C1 Mo2 N2 Nb2 [Imm2]; PBEsol; E_form: -0.7 eV/atom
Ti3PtS3Se5 [P3m1]; vdW-DF2; E_form: -1.0 eV/atom
Ge4 Si5 Sn1 [Imm2]; WC (remark: doubtful: it includes the strain energy of another functional's geometry); E_form: 0.1 eV/atom
MoCuAl2 [P4/mmm]; PET-OMat-S (machine-learned potential); E_form: -0.2 eV/atom
BaLuO6Cl [P312]; MACE-MPA-0 (machine-learned potential); E_form: -1.3 eV/atom
Be1 Cd1 S4 Zn2 [R3m]; PBEsol; E_form: -0.8 eV/atom
Hg3 S7 Se1 Zn5 [P3m1]; PET-MAD-S 1.6 (machine-learned potential); E_form: -0.7 eV/atom
Ga2 In2 N1 Sb3 [Pmm2]; HSE06; E_form: 0.0 eV/atom
Ba3 In4 O9 [R-3]; PBEsol; E_form: -2.0 eV/atom
Ir1 P1 Y1 [P-62m]; vdW-DF-cx (remark: doubtful: it includes the strain energy of another functional's geometry); E_form: -1.2 eV/atom
Ti8Mo2NiPt [I4/mmm]; HSE06 (remark: doubtful: it includes the strain energy of another functional's geometry); E_form: -0.2 eV/atom
Be1 S2 Zn1 [P-4m2]; PBEsol; E_form: -0.9 eV/atom
P1 Si1 [R-3m]; MACE-MPA-0+D3(BJ) (machine-learned potential); E_form: -0.2 eV/atom; vs expt.: P1 Si1 (Cmc21): formation enthalpy -61.9 kJ/mol (298 K)
Al2 In4 P1 Sb5 [P3m1]; r2SCAN; E_form: -0.2 eV/atom
Co2 Ge2 Zr1 [I4/mmm]; optB88-vdW (remark: doubtful: it includes the strain energy of another functional's geometry); E_form: -0.5 eV/atom
Hf1 Pt2 S5 Se1 [P3m1]; r²SCAN+D3(BJ); E_form: -0.9 eV/atom
Mg2ZnAl [P63/mmc]; r2SCAN; E_form: 0.0 eV/atom
Li3 S1 Se3 Ta1 [R3m]; SCAN (remark: doubtful: it includes the strain energy of another functional's geometry); E_form: -1.2 eV/atom
As4 Ca1 La1 Mg4 [C2/m]; r2SCAN; E_form: -1.1 eV/atom
Ti2Ga [Immm]; LDA (remark: doubtful: it includes the strain energy of another functional's geometry); E_form: -0.4 eV/atom; vs expt.: Ti2Ga (P63/mmc): formation enthalpy -117 kJ/mol (give or take 0.015, by high-temperature direct synthesis calorimetry)
Al1 Sn1 Ti2 [I-4m2]; rSCAN (remark: doubtful: it includes the strain energy of another functional's geometry); E_form: -0.4 eV/atom
Al4 Ir5 Ta1 [P4/mmm]; PBEsol; E_form: -0.9 eV/atom
Ca3AtI5 [R3]; r²SCAN+D3(BJ); E_form: -2.1 eV/atom
Ti2Co [I4/mcm]; PET-OMat-S (machine-learned potential); E_form: -0.3 eV/atom